First-principles data

CaMoN₂ (No. 194) by DFT-PBEsol -> G_VRH 162.7 GPa, E_Hill 397.3 GPa, elastic stiffness constant C11 442.0 GPa, elastic stiffness constant C12 153.5 GPa, elastic stiffness constant C13 111.1 GPa, elastic stiffness constant C33 503.2 GPa
CrB₄ (No. 71), +1.6% equibiaxial strain in (001), other strain components zero by PBEsol+DMFT -> max. long-lived d moment (PM state) 0.050 Bohr magnetons, largest instantaneous d-shell magnetic moment 1.792 Bohr magnetons, QP mass enhancement 1.111
Al3AsSb2 (I-4m2), +3% uniaxial strain along [001], other dimensions held by PBEsol+D3(BJ) -> calculated Eg 0.9 eV
InGaAl₄P₆ (No. 156) by PET-MAD-S 1.6 (machine-learned potential) -> softest optical mode frequency at q = 0 (negative if unstable) 45.93 cm-1, average κL at 300 K 37.09 W/(m·K), in-plane (⊥ c) lattice thermal conductivity at 300 K 46.75 W/(m·K), κL along the c axis at 300 K 17.77 W/(m·K), mean phonon thermal conductivity κph at 300 K, excluding phonon-isotope scattering 37.44 W/(m·K)
LiIrS₂ (No. 164) by WC -> harmonic mean of the directional hole effective masses 0.752 m_e
NiSn2 (Fm-3m) by optPBE-vdW -> V/N 21 Å³ per atom
Cs₂KCoH₆ (No. 225) by DFT-PBEsol -> average electron effective mass 1.08 m_e
CdGeTeO₆ (No. 149) by DFT-PBEsol -> B0 130 GPa
Be3CdS2Se2 (R3m) by SevenNet-l3i5 (machine-learned potential) (remark: without LO-TO splitting) -> highest-frequency Γ mode without LO–TO splitting 636 cm-1
SiBiSe₃ (No. 162) by HSE06+D3(BJ) -> V/N 26 Å³ per atom
Al3N2P (I-4m2) by DFT-HSE06 -> calculated Eg 0.9 eV
La2PtSe (R-3m) by SOGGA (remark: doubtful) -> average band velocity magnitude at EF 2.949 10⁵ m/s
Al₄Se₃STe₂ (No. 5) by PET-MAD-S 1.6 (machine-learned potential) (remark: doubtful: this method may have relaxed the cell to another structure than the given one; without LO-TO splitting) -> highest-frequency Γ mode without LO–TO splitting 385 cm-1
GaAl3Sb4 (R3m) by r2SCAN+D3(BJ) -> calculated lowest direct band-gap energy E_dir 0.937 eV
Li₂InO₂F (No. 164) by DSH -> calculated Eg 6.2 eV
Zr₄CO₃ (No. 10), same cell size and shape as Zr₄CN₃ by DFT-r2SCAN -> electron-phonon mass enhancement parameter λ 0.562, mean free path of electrons at 300 K 4.268 nm
ZrN (No. 189) by DFT-PBEsol -> V/N 13 Å³ per atom; vs experiment: ZrN (Fm-3m): volume 11.99 Å³/atom (diffraction)
Ga₇P₄Sb₃ (No. 160) by DFT-PBEsol -> elastic stiffness constant C44 34.51 GPa, Voigt-Reuss-Hill Poisson ratio ν_VRH 0.263, Vickers hardness (empirical model) 5.577 GPa, polycrystalline longitudinal sound velocity 4.830 km/s, transverse acoustic velocity vT in polycrystalline form 2.741 km/s, Debye characteristic temperature from elastic data 316.4 K
La₂Au (No. 164) by SOGGA -> mean density of states in a window of roughly ±0.2 eV centred on EF 1.143 states/eV per atom, direction-averaged Drude plasma frequency 3.383 eV, Drude plasma frequency for light polarized in the basal plane 3.251 eV, ωp ∥ c 3.632 eV, bulk resistivity × MFP, directional mean 17.27 10⁻¹⁶ Ω m², in-plane ρ0 × λ (⊥ c) 18.63 10⁻¹⁶ Ω m²
HfMo2VC4 (P4/mmm) by DFT-HSE06 -> mean density of states in a window of roughly ±0.2 eV centred on EF 0.347 states/eV per atom
CrB-type TaB by rev-vdW-DF2 -> V/N 11 Å³ per atom; vs experiment: volume 11.21 Å³/atom (diffraction)
YScInN₃ (No. 156), biaxial ε∥ = -1%, (0001) plane by DFT-r2SCAN -> (0001) out-of-plane strain 0.524 %
RbKCa₂Sb₂ (No. 99) by TASK -> average electron effective mass 0.85 m_e
Hf₄ZrCu (No. 123) by rev-vdW-DF2 (remark: doubtful: it includes the strain energy of another functional's geometry) -> ΔHf -0.1 eV atom⁻¹
IrGe (No. 198) by WC -> mean density of states in a window of roughly ±0.2 eV centred on EF 0.176 states/eV per atom
hcp Ag by optB88-vdW -> mean density of states in a window of roughly ±0.4 eV centred on EF 0.285 states/eV per atom
BaAg₂SeTe (No. 156) by PET-OMAD-S (machine-learned potential) (remark: doubtful: the cell is unstable against strain in DFT) -> elastic stiffness constant C11 72.39 GPa, elastic stiffness constant C12 35.04 GPa, elastic stiffness constant C13 32.67 GPa, elastic stiffness constant C33 72.02 GPa, elastic stiffness constant C44 -7.95 GPa
Ga2AlP2As (Imm2), +2% biaxial strain in the (010) plane by HSE12 -> calculated lowest direct band-gap energy E_dir 2.556 eV
AgCuIn2SeS3 (P1) by DFT-HSE06 -> ΔHf -0.6 eV atom⁻¹
Ga₃BP₃Sb (No. 38) by MGGAC -> calculated lowest direct band-gap energy E_dir 1.526 eV
Cd₄HgS₄Te (No. 44), +2% equibiaxial strain in (001), other strain components zero by DFT-r2SCAN -> E_strain 7.785 meV per atom, mean in-plane normal stress in the tension-positive convention 2.180 GPa
TiMo₂TaSi₄ (No. 25), +3% uniaxial deformation along [010], cell otherwise fixed by DFT-r2SCAN -> mean nearest-neighbour distance 2.627 Å, shortest center-to-vertex distance in the Si coordination polyhedron 2.589 Å, distance from Si to its farthest first-shell neighbor 3.114 Å